Simulation summary

Calculations on CsK2I3 in P-3m1 with PET-MAD-S 1.6+D3(BJ) (machine-learned potential) yield a G$_{Hill}$ of 6.37 GPa, a VRH Young's modulus of 16.24 GPa, a stiffness matrix element C11 of 19.35 GPa, a stiffness matrix element C12 of 5.52 GPa, a stiffness matrix element C13 of 10.17 GPa and a stiffness matrix element C33 of 18.41 GPa.
Calculations on Ba$_2$HfN$_4$Zr in I-4 with r2SCAN (remark: without LO-TO splitting) yield a highest Γ-point phonon frequency of 801 cm⁻¹.
With r2SCAN, we obtain for AsGa$_3$InSb$_3$ in R3m (-1.5% biaxial strain parallel to (0001)) a unit-cell parameter a of 4.268 Å, a c lattice constant of 42.93 Å, a crystallographic density D$_x$ of 5.621 g/cm^3, an avg. NN distance r$_{NN}$ of 2.593 Å, a shortest bond length from As to its first coordination sphere of 2.459 Å and a maximum first-shell As–neighbour separation r$_{max}$ of 2.569 Å.
With r²SCAN+SOC, we obtain for AgAsLi$_2$ in P6$_3$/mmc a heat of formation of -0.55 eV atom⁻¹.
Calculations on PbSe$_2$Sn in R3m with HSE06 yield an average volume per atom of 29.7 Å3/atom.
Calculations on Cu$_4$InLa in F-43m with PET-OMat-S (machine-learned potential) yield a G$_{Hill}$ of 34.77 GPa, a VRH Young's modulus of 91.66 GPa, a stiffness matrix element C11 of 117.4 GPa, a stiffness matrix element C12 of 67.31 GPa, a stiffness matrix element C44 of 43.32 GPa and a Poisson's ratio (Hill) of 0.318.
With SOGGA11, we obtain for In3GaAs3Sb in Pm (remark: without LO-TO splitting) a highest Γ-point phonon frequency of 242 cm⁻¹.
With PBEsol0, we obtain for As$_3$In$_4$Sb in R3m (-1.5% biaxial (0001) strain at constant perpendicular cell length) a theoretical E$_g$^dir of 0.306 eV.
With PET-OMAD-S (machine-learned potential), we obtain for half-Heusler IrSbZr a lowest zone-center optical phonon frequency (negative if imaginary) of 161.7 cm⁻¹, an average lattice thermal conductivity at 300 K of 14.99 W/(m K) and a lattice thermal conductivity (κ$_{xx}$ + κ$_{yy}$ + κ$_{zz}$)/3 at 300 K with one isotope per element of 15.31 W/(m K). As measured, it has a thermal conductivity of 9.3 W/(m K) (polycrystal, 97% dense, 300 K, laser flash).
Calculations on GaSe$_4$Ta in P2/c with PBEsol yield a heat of formation of -0.50 eV atom⁻¹.
Calculations on CdCl3 in C2 with HSE06 yield a theoretical band gap of 4.32 eV.
With GAM, we obtain for Sc$_2$Se$_2$Te in Immm a m$_h$* (harmonic average over directions) of 0.263 m₀, a G$_{Hill}$ of 23.53 GPa, a VRH Young's modulus of 58.55 GPa, a Poisson's ratio (Hill) of 0.244 and a longitudinal wave velocity of the polycrystalline aggregate of 3.995 km s⁻¹.
With MS0, we obtain for SSc$_2$Se$_2$ in Immm (+1.5% biaxial strain parallel to (001)) an average volume per atom of 24.2 Å3/atom.
Calculations on MoPt2-type Pt$_2$V in Immm (+2% biaxial strain parallel to (001)) with r2SCAN yield a lowest zone-center optical phonon frequency (negative if imaginary) of 101.3 cm⁻¹.
With PBEsol, we obtain for CaCd$_3$Te$_5$Zn in R3m an average volume per atom of 34.4 Å3/atom.
With HSE06, we obtain for In4PAs3 in Amm2 a theoretical E$_g$^dir of 0.593 eV.
Calculations on NiSi in Pmmn ([010]–[100] shear strain: +1.5%) with BEEF-vdW (remark: without LO-TO splitting) yield a highest Γ-point phonon frequency of 402 cm⁻¹. Measurements on NiSi (Pnma) find a highest zone-centre phonon of 398 cm⁻¹ (film, Raman scattering at room temperature).
Calculations on Ni4Al3In5 in P-43m with HSE06 yield an incompressibility of 100 GPa.
With r²SCAN+D3(BJ), we obtain for In$_2$S$_3$Se$_3$Y$_2$ in Cm a crystallographic density D$_x$ of 4.550 g/cm^3, an avg. NN distance r$_{NN}$ of 2.571 Å, a unit-cell parameter a of 20.04 Å, a unit-cell edge length b of 4.078 Å, a c lattice constant of 7.036 Å and a β angle of the conventional unit cell of 109.9 °.
Calculations on CoW$_3$ in Pm-3n with r2SCAN yield a heat of formation of 0.19 eV atom⁻¹.
With r2SCAN, we obtain for Ag$_2$CdMg in Fm-3m a bulk resistivity at room temperature of 4.4 μΩ·cm.
Calculations on Ga$_2$PbS$_2$Se$_2$ in Cccm with HSE06 yield a theoretical band gap of 2.92 eV.
Calculations on L12-ordered CoPt$_3$ (+3% biaxial strain parallel to (001)) with PBEsol yield a net magnetization of 0.72 μB per atom. As measured, unstrained Co0.25Pt0.75 (Pm-3m) has a saturation moment per atom of 0.7 μB.
With r²SCAN+SOC, we obtain for AlCo$_3$W$_2$ in Cmmm an average volume per atom of 12.4 Å3/atom.